Computed values

barium thiocyanate (C2/m, no. 12) was studied in r²SCAN, where its density equals 2.66 g/cm³ and its cohesive energy equals 5.24 eV/atom. Within r²SCAN, O6Pb3Ti (P4bm, no. 100) is found to have a volume of 14.9 Å³/atom. Within HSE, CuF5Mg (C2/c, no. 15) is found to have a calculated least direct gap of 3.35 eV. BrCl4K (I4/mcm, no. 140) was studied in HSE, where its calculated band gap equals 3.22 eV. LiSn (I2_13, no. 199) was studied in GGA-PBEsol, where its logarithmic mean energy of the phonons that couple equals 10.1 meV, its London penetration depth without defects equals 40 nm, its coherence length without defects equals 234 nm, its spread of the superconducting gap over the Fermi surface equals 37 % and its product of λ and the phonons' mean square energy equals 166 meV². Within r²SCAN, As2CaPt2 (P4/nmm, no. 129) is found to have a highest vibration at Γ, without the longitudinal shift of 227 cm⁻¹ and a lowest optical vibration of -55 cm⁻¹. Within r2SCAN+rVV10, AlSiCN (P3m1) (remark: without LO-TO splitting) is found to have a highest zone-center phonon frequency of 805 cm-1. BiCaClO2 (I4mm, no. 107) was studied in r²SCAN, where its density equals 5.63 g/cm³ and its cohesive energy equals 4.48 eV/atom. Within r²SCAN, B3CNb5 (Cmcm, no. 63) (remark: metallic, and in good metals electrons carry most of the heat) is found to have a Debye mean of the sound speeds of 4.76 km/s, a highest sound speed in any direction of 8.34 km/s, a lowest sound speed in any direction of 3.62 km/s, an acoustic impedance of a polycrystal of 58.2 MRayl and a least lattice thermal conductivity at 300 K by Cahill's model of 1.32 W/(m K). Within r²SCAN, Mg2Na3O6Ta (C2/m, no. 12) is found to have a formation energy of -2.67 eV/atom. Na2TeO3 (Cc) was studied in r²SCAN, where its density equals 4.12 g/cm³ and its cohesive energy equals 3.72 eV/atom. Cs2CaF4 (I4/mmm) was studied in HSE, where its calculated band gap equals 8.30 eV. CuLiP2Sr2 (Pmmn, no. 59) was studied in HSE, where its calculated band gap equals 1.35 eV. Within optB86b-vdW, strontium hydride fluoride (F-43m, no. 216) is found to have a density of 3.65 g/cm³ and an energy above competing phases of 25 meV/atom. Within r²SCAN, H3NaPt (Pm-3m, no. 221) is found to have a phonon-limited resistivity at 300 K along the best direction in r2SCAN of 1.27 μΩ cm, a ratio of the highest to the lowest resistivity by direction in r2SCAN of 1, a phonon-limited resistivity at 77 K by Ziman's formula of 0.05 μΩ cm, a rise of the phonon-limited resistivity with temperature at 300 K in r2SCAN of 1 % per K, a Drude lifetime of the electrons at 300 K in r2SCAN of 62.9 fs and a plasma energy in r2SCAN of 7.82 eV. γ-manganese dioxide (C2/m, no. 12) was studied in r²SCAN (remark: the magnetic order is undecided), where its largest atomic moment equals 2.47 μB, its magnetisation equals 0.40 T and its lead of parallel spins over the best other order equals -50 meV per magnetic atom. Experiment gives MnO2 (P42/mnm) an ordered moment of 2.34 μB (for Mn). AsFeSe (P2_1/c, no. 14) was studied in HSE, where its calculated band gap equals 1.14 eV. Experiment gives it a band gap of 0.6 eV (Arrhenius slope of resistivity). TlSbSeS (F-43m) was studied in GGA-PBE, where its volume equals 27.7 Å³/atom. Within r²SCAN, RbTaO2(OH)2 (Pnma) is found to have a formation energy of -2.17 eV/atom. Within optB86b-vdW, TeSe2 (C2) is found to have a formation energy of -0.02 eV/atom. Within HSE, celsian (barium aluminosilicate) is found to have a calculated least direct gap of 6.66 eV and a density of 3.36 g/cm³. As measured, it has a density of 3.37 g/cm³ (celsian, given as specific gravity). Ca6O8Zr (Fm-3m, no. 225) was studied in r²SCAN, where its density equals 3.51 g/cm³, its energy above competing phases equals 16 meV/atom and its cohesive energy equals 6.06 eV/atom. Within r²SCAN, C4O11Ta2 (C2/m, no. 12) is found to have an electronic permittivity of 3.29. AsCa3Cl3 (Pm-3m, no. 221) was studied in HSE, where its calculated band gap equals 2.73 eV.